With PET-OMAD-S (machine-learned potential), we obtain for the (112̄0) surface of hexagonal-diamond germanium (12.2 Å film, hydrogen-capped) a surface energy relative to the bulk and H2 molecules of 0.329 J/m².
Calculations on the (101) surface of NiRuSi₄ (#123) (9.6 Å film) with DFT (PBE) yield a surface energy of 1.16 J/m2.
With DFT (PBEsol), we obtain for the (010) surface of oP10-iron tetraboride (7.9 Å film) (remark: doubtful) a surface energy of 3.92 J/m2.
Calculations on the (001) surface of indium sesquioxide (#12) (19.8 Å film) with vdW-DF2 (remark: doubtful: it includes the strain energy of another functional's geometry) yield a surface energy of 0.81 J/m2.
Calculations on Pb substituting for In (site 6 of 8) in In8Te2Se3S3 (P3m1) (4.17% Pb) with PBE+D3(BJ) yield a lattice constant a of 4.069 Å, a lattice constant c of 32.96 Å, a mean distance from the doped site to its 4 nearest neighbours of 2.871 Å and a change in volume per atom of 0.822 %.
With RPBE, we obtain for trisilver arsenide (#194) a density of states within about 0.2 eV of the Fermi level of 0.325 states/eV per atom.
Calculations on the (001) surface of tetragonal rutile tin(IV) oxide (8.0 Å film) with DFT (PBEsol) yield a mean distance to the nearest neighbour of 2.009 Å, a distance between the film's outermost nuclei of 6.665 Å and a shortest distance between two atoms of 1.969 Å.
Calculations on the (110) surface of NiPt₂Co (#47) (8.7 Å film) with DFT (PBEsol) yield a work function of 5.38 eV.
Calculations on the (001) surface of BiNaSe₂ (#227) (6.0 Å film) with DFT (PBE) yield an ionization energy of 4.92 eV.
With PBE+D3, we obtain for the Sn(Al) defect (site 2 of 6) in Al₃PAs₂ (#156) (1 in 18) a theoretical widest gap near the Fermi level of 1.419 eV and a theoretical gap between filled and empty levels of 0.000 eV.
Calculations on the (112̄0) surface of AlNiMn (#194) (6.2 Å film) with DFT (LDA) (remark: doubtful: it includes the strain energy of another functional's geometry) yield a surface energy of 2.51 J/m2.
With DFT (PBE), we obtain for an isolated sheet of MoWTe₃S (remark: doubtful) an ionization energy of 4.64 eV.
Calculations on Fe₄Mn₃ (#166) with DFT (PBEsol) yield a lattice constant a of 3.928 Å and a lattice constant c of 16.78 Å.
With r²SCAN+D4, we obtain for the V(Te)⁰ defect in cinnabar mercury(II) telluride (under +2.25% of biaxial strain in the (0001) plane, 24-atom cell, Te-rich) (remark: doubtful: it includes the strain energy of another functional's geometry) a formation energy of 1.05 eV.
With DFT (PBE), we obtain for KIn4 (I4/mmm) a density of states within about 0.2 eV of the Fermi level of 0.395 states/eV per atom.
With DFT (PBEsol), we obtain for the Asᵢ⁰ defect in GaIn₂As₃ (#119) (30-atom cell) a largest shift of a host atom of 0.957 Å.
With AM05, we obtain for the (100) surface of polar orthorhombic zirconium oxide (5.3 Å film) (remark: doubtful: it includes the strain energy of another functional's geometry) a surface energy of 1.24 J/m2. When ZrO2 (phase not stated) is measured, the mean surface energy is 0.6 J/m².
Calculations on Cu2Sb-type diiron arsenide with DFT (PBE) yield a volume of 13.1 Å³/atom. As measured, Fe2As (P4/nmm) has a volume of 13.10 Å³/atom (diffraction).
With DFT (PBEsol), we obtain for the W(Mo) defect (site 2 of 2) in MoTaN₂ (#156) (1 in 8) a substitution energy of 0.46 eV.
Calculations on the (112̄0) surface of BiTlSeTe (#160) (4.4 Å film) with HSE06@PBE yield a theoretical band gap of 1.80 eV.
Calculations on the (010) surface of AlScN₂ (#33) (13.7 Å film) with DFT (r2SCAN) yield a mean distance to the nearest neighbour of 1.908 Å, a distance between the film's outermost nuclei of 11.96 Å and a shortest distance between two atoms of 1.799 Å.
With DFT (PBEsol), we obtain for the (100) surface of CuZrSiP (#129) (5.3 Å film) a density of states within about 0.2 eV of the Fermi level of 0.642 states/eV per atom.
Calculations on Br substituting for Se in MoSeTe (P-6m2) (1 in 8) with PET-OMat-S+D3(BJ) (machine-learned potential) yield a substitution energy of 0.61 eV.
Calculations on the (001) surface of diamond cubic Si (Fd-3m) (13.7 Å film, hydrogen-capped) with DFT (PBE) yield a distance between the film's outermost nuclei other than H of 12.24 Å and a shortest distance between two atoms other than H of 2.354 Å.
Calculations on a neutral Si vacancy in ScYSi2O7 (C2) (33-atom cell) with DFT (r2SCAN) yield a mean outward shift of the defect site's first shell of neighbours of 0.220 Å and a largest shift of a host atom of 0.701 Å.
Calculations on Sc2AlN3 (P21/m) with DFT (LDA) yield a theoretical widest gap near the Fermi level of 0.241 eV and a theoretical gap between filled and empty levels of 0.241 eV.
Calculations on Tc₂ThSi₂ (#139) (under +1.6% of biaxial strain in the (001) plane (on the ordered crystal's own axes)) with DFT (PBEsol) yield a lattice constant a of 4.259 Å and a lattice constant c of 9.634 Å.
Calculations on AlCuCaSb₂ (#156) with MACE-MPA-0 (machine-learned potential) yield a volume of 26.5 Å³/atom.
With DFT (PBEsol), we obtain for W3GeSi5 (Fmm2) a formation energy of -0.36 eV/atom.
With DFT (PBE), we obtain for the P(O) defect in magnesium monoxide (#139) (under -1.2% of biaxial strain in the (001) plane, 1 in 16) a net spin moment of the cell of 1 μB and a largest spin moment on one atom of 0.299 μB.
Calculations on cotunnite-type barium diiodide with HSE06@PBE yield a theoretical smallest direct gap of 4.425 eV.
Calculations on the (010) surface of SnSiO₄ (#14) (4.6 Å film) with DFT (PBEsol) yield a theoretical smallest direct gap of 2.231 eV.